monoclinic PtNiAl3 (space group Cm), Al-site Si (next to 6 Al, 2 Ni and 3 Pt), (11-20)-oriented, in-plane biaxial strain of -0.5%, 1 of 18 sites doped by GGA-PBEsol -> energy of substitution 0.4 eV
orthorhombic HfTiSi4 (space group F222) by GGA-PBEsol -> lattice parameter a 4.894 Å, b 8.379 Å, lattice parameter c 8.690 Å, D_calc 6.314 g cm⁻³, mean distance to the closest neighbouring atom 2.575 Å, minimum distance between any two atoms 2.561 Å
cubic Cu (111) (space group Fm-3m), film thickness 16.8 Å by r²SCAN -> work function Φ 4.8 eV; vs measured: work function 4.94 eV (fcc, single crystal, (111) face, photoemission)
FeCoNi (space group P3m1) by GGA-PBEsol -> C12 168.2 GPa, C13 117.3 GPa, C33 395.3 GPa, C44 50.49 GPa, largest single-site spin moment (m_max) 2.388 μ_B, ν (Hill average) 0.357; vs measured: FeCoNi (alloy, Fm-3m): Poisson's ratio 0.34 (isotropic average from single-crystal sound velocities)